Calculated properties

hafnium germanate (No. 12) by SevenNet-0 (machine-learned potential) → volume 13.1 Å³ per atom; vs experiment: HfGeO4 (I41/a): volume 10.34 Å³/atom (diffraction)
bismuth antimonate (No. 65) by MACE-MPA-0 (machine-learned potential) (remark: without LO-TO splitting) → highest zone-center phonon 684 cm⁻¹; vs experiment: BiSbO4 (C2/c): highest zone-centre phonon 783 cm⁻¹ (powder, Raman)